| compound | space group | system | experiment | method | remark | result |
|---|---|---|---|---|---|---|
| beta-tungsten silicide | - | - | WSi2 (I4/mmm): volume = 13.48 Å³/atom (diffraction) | r2SCAN | - | mean atomic volume 13.3 Å³/atom |
| GeNiPtSi | P2$_{1}$ | -2.25% axial strain in the [100] direction | - | PET-OMat-S (machine-learned potential) | - | mean atomic volume 14.4 Å³/atom |
| Ga4N3As | Cm | - | - | revPBE | doubtful: it includes the strain energy of another functional's geometry | E$_{form}$ -0.01 eV atom⁻¹ |
| C$_{8}$Hf$_{3}$Ta$_{5}$ | R$\bar{3}$m | - | - | MACE-MPA-0 (machine-learned potential) | - | minimum optical phonon frequency ω$_{min}$ at the Γ point (imaginary modes negative) 61.01 cm⁻¹ |
| NiPtSi$_{2}$ | Pmc2$_{1}$ | - | - | PBE | - | density 9.350 g/cc; average nearest-neighbor distance 2.338 Å; a 3.478 Å; cell parameter along the b axis 5.855 Å; lattice constant c 5.407 Å; mean distance d$_{avg}$ of the 10 nearest atoms from the Ni site 2.548 Å |
| ordered GeSe$_{0.5}$Te$_{0.5}$ | - | 2D sheet, uniaxially strained in-plane by -1%, normal to a shortest lattice vector | - | r2SCAN+rVV10 | - | E$_{vac}$ − E$_{CBM}$ 3.63 eV |
| ditantalum pentoxide | Cmmm | - | Ta2O5 (phase not stated): formation enthalpy = -2090.9 kJ/mol (298 K) | r2SCAN | doubtful: it includes the strain energy of another functional's geometry | E$_{form}$ -3.10 eV atom⁻¹ |
| IPW | P$\bar{6}$m2 | - | - | PBE | - | N(E) within ~0.2 eV of E$_{F}$ 0.585 states/eV per atom |
| ordered K$_{0.5}$Na$_{0.5}$MnF$_{3}$ | P2$_{1}$/m | - | - | r2SCAN | - | largest on-site spin moment 4.600 μB |
| ordered InGa$_{0.5}$Al$_{0.5}$O$_{3}$ | P$\bar{6}$m2 | +2% isotropic strain within the (11$\bar{2}$0) plane | - | GW (G₀W₀@PBE) | - | theoretical minimum direct energy gap 3.475 eV |
| rock-salt silver monoiodide | - | +0.8% isotropic strain within the (001) plane | - | PBEsol | - | energy relative to the unstrained structure 0.767 meV/atom; mean in-plane normal stress in the tension-positive convention 0.569 GPa |
| molybdenum(IV) telluride | - | 2D sheet, uniaxially strained in-plane by +3%, normal to a shortest lattice vector | - | HSE06@PBE | - | theoretical minimum direct energy gap 1.567 eV |
| ordered MnCl$_{1.5}$Br$_{1.5}$ | - | 2D sheet | - | PBE | - | largest on-site spin moment 3.616 μB |
| zinc-blende magnesium monosulfide | - | - | MgS (Fm-3m): volume = 17.61 Å³/atom (diffraction) | PET-OMat-S (machine-learned potential) | - | mean atomic volume 23.1 Å³/atom |
| B2 RuSc | - | at a pressure of 4 GPa | RuSc (Pm-3m) at ambient pressure: volume = 16.43 Å³/atom (diffraction) | SevenNet-0 (machine-learned potential) | - | mean atomic volume 16.1 Å³/atom |
| HfPdSi$_{4}$ | Amm2 | at a pressure of 4 GPa | - | PBE | - | mean atomic volume 15.1 Å³/atom |